Q: What does PBE give for a 2D sheet of SnS₂ (remark: without LO-TO splitting)?
A: The maximum zone-center phonon frequency (no LO-TO splitting) is 346 cm^-1.

Task: estimate the PBE result for RbTaO₃ (R3m, No. 160).
Answer: mean atomic volume 13.7 Å^3/atom
As measured, RbTaO3 (C2/m) has a volume of 16.53 Å³/atom (diffraction).

Q: What does PBEsol give for 8H-ZnS?
A: The εs is 9.0.
In experiments on ZnS (phase not stated), the static permittivity is 8.37 (single crystal).

Q: What does PET-OMat-S (machine-learned potential) give for Pb4SeS3 (Pm-3m) (-1.2% biaxial strain in the (001) plane) (remark: without LO-TO splitting)?
A: The maximum zone-center phonon frequency (no LO-TO splitting) is 107 cm^-1.

Q: What does r2SCAN+D4 give for beta-Si3N4 (P63/m) (+1.6% biaxial strain in the (11-20) plane) (remark: without LO-TO splitting)?
A: The maximum zone-center phonon frequency (no LO-TO splitting) is 1050 cm^-1.
As measured, unstrained Si3N4 (beta, P63/m) has a highest zone-centre phonon of 1045 cm⁻¹ (ceramic, 300 K, micro-Raman).

Q: What does WC give for Zr₃Si₃N₈ (Pm, No. 6) (lattice parameters set to Ge₃Si₃N₈ values) (remark: doubtful)?
A: The effective mass of electrons is 1.22 mₑ.

Q: What does PBEsol give for HfPtSi (Pnma, No. 62) (lattice parameters set to TiPtSi values)?
A: The N(E) within ~0.4 eV of EF is 0.205 states/eV per atom.

Task: estimate the PBEsol result for HfTi₃Si₄ (Pm, No. 6) ((001)-plane biaxial strain: +0.5%).
Answer: longest Ti–X distance (X = first-shell neighbor) 2.811 Å and strain along the (001) plane normal -0.432 %